KDyP2O7·2H2O (P21/c): theory against experiment

Volume. Calculations give 12.22 Å³/atom with DFT (r2SCAN). Measurements give 12.06 Å³/atom (293 K, diffraction).